Calculated properties

| formula | symmetry | case | experimental value | method | remark | result |
|---|---|---|---|---|---|---|
| Tl2ReF6 | Fm-3m | - | - | PBEsol, on the structure from r²SCAN+rVV10, of the electrons alone | - | refractive index in PBEsol 1.768; birefringence in PBEsol 0.000 |
| Fe2Ba3O5Br2 | I2_13 | - | - | r²SCAN+rVV10 | - | magnetic moment 0.0 μB/atom |
| Bi2Ir3Ti3Sb | P3m1 | - | - | HSE06 | - | calculated least direct gap 1.71 eV |
| SrZnB2O5 | C2221 | - | - | PBE | - | formation energy -2.4 eV/atom |
| PaLaBa2O6 | P2_1/c | - | - | r²SCAN | - | formation energy -3.6 eV/atom |
| TaW3As | P4/nmm | no spin | - | r²SCAN | - | volume 16 Å³/atom |
| NiS3 | Pnnm | - | - | r²SCAN+rVV10 | - | volume 16 Å³/atom |
| NiAs-type manganese(II) selenide | - | - | MnSe (F-43m): band gap 3.4 eV (film) | HSE06 | - | calculated least direct gap 2.63 eV |
| IrRbSe2 | R-3m | - | - | PBE | - | formation energy -0.6 eV/atom |
| thallous iodide | I4/m | - | TlI (Cmcm): density 7.1 g/cm³ (298 K), cohesive energy 425 kJ/mol, or 2.2 eV per atom (heats of formation) | r²SCAN | - | density 4.97 g/cm³; energy above competing phases 85 meV/atom; cohesive energy 2.34 eV/atom |
| CrNiO3 | P-1 | - | - | r²SCAN+U | - | magnetic moment 0.0 μB/atom |
| Rh2NaH6 | Fm-3m | - | - | r²SCAN | - | formation energy -0.1 eV/atom |
| AgFeS2O8 | C2/m | - | - | r²SCAN+U | - | magnetic moment 0.0 μB/atom |
| K2Tl8Se5 | C2 | - | - | r²SCAN+rVV10 | - | bulk modulus 18 GPa |
| Cs3NiO6 | P-1 | - | - | r²SCAN+U | - | largest atomic moment 0.78 μB; magnetisation 0.10 T; lead of parallel spins over the best other order -5 meV per magnetic atom |
| AlMn4Mo2Si | R-3m | - | - | r²SCAN | the magnetic order is undecided | largest atomic moment 3.34 μB; magnetisation 1.11 T; size of the spin polarisation at Fermi level 24 %; lead of parallel spins over the best other order 2 meV per magnetic atom |
| sodium fluoborate | Cc | - | NaBF4 (Cmcm): volume 12.11 Å³/atom (diffraction) | PBE | - | volume 22 Å³/atom |
| NaSnF3 | P63mc | - | - | r²SCAN | - | volume 18 Å³/atom |
| pyrolusite (manganese(IV) oxide) | - | - | volume 9.21 Å³/atom (diffraction) | r²SCAN+U+rVV10 | - | volume 9 Å³/atom |
| L21 MnRh2Si | - | - | - | r²SCAN | - | largest atomic moment 3.82 μB; magnetisation 1.11 T; size of the spin polarisation at Fermi level 85 %; lead of parallel spins over the best other order 96 meV per magnetic atom |
| ZrNiS2 | C2/m | - | - | HSE06 | - | calculated least direct gap 0.80 eV |
| ZrAl3-type TlPd3 | I4/mmm | - | - | r²SCAN | - | volume 17 Å³/atom |
| CuCr2Te3Br | Ima2 | - | - | r²SCAN+rVV10 | - | formation energy -0.5 eV/atom |
| K2AgF4 | P21/c | - | - | r²SCAN | - | density 3.59 g/cm³; energy above competing phases -10 meV/atom; cohesive energy 3.46 eV/atom |
| alpha-trisilicon tetranitride | - | - | optical gap 5.6 eV (powder, diffuse reflectance edge) | HSE06 | - | calculated band gap 6.1 eV |
| CuNaRb2Cl4 | Fddd | - | - | PBE | - | density 2.63 g/cm³; energy above competing phases 103 meV/atom; cohesive energy 2.96 eV/atom |
| CdZr2(001) surface | I4/mmm | - | - | r²SCAN | - | surface energy 1.4 J/m2 |
| AlCoSi | I4/mmm | - | - | r²SCAN | - | bulk modulus 162 GPa |
| beta-trilithium phosphate | - | gap: HSE06, wavelength: 589, thickness: 500 | - | an independent-particle absorption spectrum (r²SCAN, shifted to HSE06's gap) | - | calculated height of the onset of absorption above the band gap 0.76 eV; spread of the onset of absorption between polarisations 0.09 eV; absorption coefficient at 589 nm 0.00 per μm; limiting solar efficiency of a film 500 nm thick 0.0 %; Abbe number 86.7 |
| AlVO3 | R32 | - | - | PBE | - | magnetic moment 0.4 μB/atom |
| Ag2EuSi2 | I4/mmm | - | - | r²SCAN | - | largest atomic moment 6.76 μB; magnetisation 0.00 T; size of the spin polarisation at Fermi level 0.0 %; lead of parallel spins over the best other order -17 meV per magnetic atom |
| K3B6O10Br | R3m | - | - | r²SCAN | - | density 2.68 g/cm³; energy above competing phases -16 meV/atom; cohesive energy 6.01 eV/atom |